{"compound": "Pd6SnSb", "space_group": "P4/mmm", "system": "(101) surface, sites: 2", "method": "RPA, on RPBE's structures", "E_ads(H) from the RPA [eV]": -0.53, "adsorption energy of CO in the random phase approximation [eV]": -1.28, "RPA adsorption energy of H relative to that of CO [eV]": 0.75}
{"compound": "ZrCuSiAs-type LaZnAsO", "method": "HSE06 with spin-orbit coupling where it matters, averaged at 300 K, over all directions", "direction-averaged hole mass from HSE06 [m_e]": 0.49}
{"compound": "Hf5NiSb3", "space_group": "#193", "method": "r2SCAN+rVV10", "bulk modulus [GPa]": 136}
{"compound": "alpha-SnSe", "space_group": "Pnma", "method": "r2SCAN+rVV10", "volume [Å3/atom]": 27.3, "experiment": "SnSe (Fm-3m): volume 27.27 Å³/atom (diffraction)"}